1. Li3PTeSe3 [Cm], +0.75% biaxial strain in the (100) plane: M08-SO calculated band gap 4.48 eV
2. V₂Nb₂CN₃ [P2/m]: vdW-DF3-opt2 calculated band gap 0.00 eV
3. w-boron monoarsenide, uniaxial strain ∥ [0001]: -1.5%: DFT-PBEsol calculated band gap 0.91 eV; vs measured: unstrained BAs (cubic, F-43m): band gap = 1.81 eV
4. 3R-silver aluminium oxide: DFT (LDA) calculated band gap 1.64 eV; vs measured: band gap = 3.2 eV (3-layer polytype, powder, diffuse reflectance)
5. Pt₂MoTa₅ [P4̄m2]: DFT-PBEsol calculated band gap 0.00 eV
6. Sr₅BaSi₂O₁₀ [Fmm2], (001) in-plane biaxial strain of -1.2%: DFT-HSE06 calculated band gap 5.25 eV
7. Zr₂HfS₃Se₃ [P3m1]: HSE06+D3(BJ) calculated band gap 1.31 eV
8. VCsOBrCl₃ [P1], biaxially strained by +2% in the (100) plane, cell otherwise fixed: DFT-HSE06 calculated band gap 2.24 eV